Calculated properties

Q: What does LDA give for BiI (No. 216)?
A: The V/N is 49.9 A^3/atom.
When BiI (C2/m) is measured, the volume is 39.78 Å³/atom (diffraction).